Within r²SCANh, Li₄AuTa₇O₂₂ (space group R-3, #148) is found to have a volume of 11.8 Å³ per atom. Within r²SCAN+rVV10, Pd₃Te₂ (space group Cmcm, #63) is found to have a volume of 19.5 Å³ per atom. Within r2SCAN meta-GGA, Hf₂TiGe₂ (space group P4/mbm, #127) is found to have a volume of 18.0 Å³ per atom. Within r2SCAN meta-GGA, TaNbN2 (space group Imm2) is found to have a volume of 10.8 Å³ per atom. Within r2SCAN meta-GGA, Ti₂Ru₂PtTe (space group I-4m2, #119) is found to have a volume of 18.6 Å³ per atom. Within r²SCAN+rVV10, Hg₄Te₃S (space group P-4m2, #115) is found to have a volume of 32.3 Å³ per atom. MgV₃O₈ (space group P2₁/c, #14) was studied in r²SCAN+U, where its volume equals 12.4 Å³ per atom. Within DFT (PBEsol), V₂O₅ (space group Fdd2, #43) is found to have a volume of 20.9 Å³ per atom. In experiments on V2O5 (Pmmn), the volume is 12.80 Å³/atom (292 K, diffraction). Within r2SCAN meta-GGA, ZnAlSbTe (space group R3m, #160) is found to have a volume of 29.1 Å³ per atom. Li3Fe3Ga2Se8 (space group P-4) was studied in r2SCAN meta-GGA, where its volume equals 23.1 Å³ per atom. Cs2As6Te (space group P-1) was studied in r²SCAN+rVV10, where its volume equals 36.7 Å³ per atom. cubic pyrochlore Bi₂Ti₂O₇ was studied in r2SCAN meta-GGA, where its volume equals 12.5 Å³ per atom.